{"compound": "HfSiO4", "space_group": "I-4m2", "experimental value": "HfSiO4 (I41/amd): highest zone-centre phonon = 1018 cm⁻¹ (Raman spectroscopy)", "method": "GGA-PBEsol", "remark": "without LO-TO splitting", "maximum zone-center phonon frequency (no LO-TO splitting) [1/cm]": 1071}
{"compound": "Li2BaP2", "space_group": "I4/mmm", "method": "PET-MAD-S 1.6 (machine-learned potential)", "remark": "without LO-TO splitting", "maximum zone-center phonon frequency (no LO-TO splitting) [1/cm]": 404}
{"compound": "tetragonal SrAuSn", "space_group": "P4/nmm", "method": "GGA-PBEsol", "remark": "without LO-TO splitting", "maximum zone-center phonon frequency (no LO-TO splitting) [1/cm]": 138}
{"compound": "Mg4SnGeO8", "space_group": "P3m1", "method": "MACE-MPA-0 (machine-learned potential)", "remark": "without LO-TO splitting", "maximum zone-center phonon frequency (no LO-TO splitting) [1/cm]": 709}
{"compound": "rhombohedral In5P3AsSb", "space_group": "R3m", "method": "PET-MAD-S 1.6 (machine-learned potential)", "remark": "without LO-TO splitting", "maximum zone-center phonon frequency (no LO-TO splitting) [1/cm]": 326}
{"compound": "orthorhombic Li3Ti3Ir3SnSi2", "space_group": "Imm2", "system": "+2.25% biaxial strain in the (100) plane", "method": "PET-OMAD-S (machine-learned potential)", "remark": "without LO-TO splitting", "maximum zone-center phonon frequency (no LO-TO splitting) [1/cm]": 478}
{"compound": "tetragonal Rb2ZnH4", "space_group": "I4/mmm", "method": "r²SCAN", "remark": "without LO-TO splitting", "maximum zone-center phonon frequency (no LO-TO splitting) [1/cm]": 1122}
{"compound": "Ti3GaAl2", "space_group": "Cmmm", "method": "HSE12s", "remark": "without LO-TO splitting", "maximum zone-center phonon frequency (no LO-TO splitting) [1/cm]": 334}